- Ge3Si2 (space group I4_1/amd), neutral Si_{Ge} defect (next to 4 Ge), calculated in a cell of 30 atoms: hybrid DFT (HSE06) calculated largest energy gap near the Fermi level 0.965 eV, calculated energy separation between the highest filled and lowest empty states 0.965 eV [measured: Si0.4Ge0.6 (alloy, amorphous): optical gap 1.53 eV (film, hydrogenated (about 10 at.% H), E04 gap (absorption 10^4 cm-1), photothermal deflection spectroscopy)]
- K2Al2O3F2 (space group C2/m), Ga_{Al} defect, Ga doping level: 12.5%: DD-RSH-CAM calculated largest energy gap near the Fermi level 8.938 eV, calculated energy separation between the highest filled and lowest empty states 8.938 eV
- InGaS3 (space group P6_1), Sn_{In} defect, 1 out of 6: hybrid DFT (HSE06) calculated largest energy gap near the Fermi level 1.492 eV, calculated energy separation between the highest filled and lowest empty states 0.668 eV, total spin magnetic moment of the cell 1 μB, maximum atom-resolved spin moment 0.243 μB [measured: undoped InGaS3 (P61): band gap 2.73 eV (imaging spectroscopic ellipsometry)]
- In2GaSb3 (space group P2_1): r²SCANh calculated largest energy gap near the Fermi level 0.478 eV, calculated energy separation between the highest filled and lowest empty states 0.478 eV
- MgSnO2 (space group Pmm2): TPSS calculated largest energy gap near the Fermi level 1.224 eV, calculated energy separation between the highest filled and lowest empty states 1.224 eV
- LaCrP2O8 (space group P-3), neutral Cr_{P} defect, calculated in a cell of 36 atoms: DSH (remark: doubtful) calculated largest energy gap near the Fermi level 5.144 eV
- CsPb2F5 (space group I4/mmm): hybrid DFT (HSE06) calculated largest energy gap near the Fermi level 4.925 eV, calculated energy separation between the highest filled and lowest empty states 4.925 eV
- Be2Zn2STe3 (space group P-4m2), neutral V_{Te} defect (next to 4 Zn), calculated in a cell of 32 atoms: B1WC calculated largest energy gap near the Fermi level 1.696 eV, calculated energy separation between the highest filled and lowest empty states 1.696 eV